At the MACE-MPA-0 (machine-learned potential) level, ScGaAl2O6 (P1) shows a volume of 11.0 A^3/atom.
According to CHGNet 0.3.0 (machine-learned potential), BC8 C has a volume of 5.6 A^3/atom. Experimentally, C (Fd-3m) has a volume of 5.67 Å³/atom (diffraction).
According to PBEsol, Li (Im-3m) has a volume of 20.4 A^3/atom. Measurements on it find a volume of 21.61 Å³/atom (293 K, diffraction).
At the CHGNet 0.3.0 (machine-learned potential) level, YNi2B2C (I4/mmm) shows a volume of 10.9 A^3/atom.
According to r2SCAN+rVV10, HfMoO5 (Pm) has a volume of 13.3 A^3/atom.
According to LDA, Mg3ZnSe3Te (P1) has a volume of 26.0 A^3/atom.
At the PBE level, rutile-type IrO2 shows a volume of 10.9 A^3/atom. As measured, it has a volume of 10.68 Å³/atom (diffraction).
At the SevenNet-l3i5 (machine-learned potential) level, ScInAl2O6 (Imm2) shows a volume of 10.0 A^3/atom.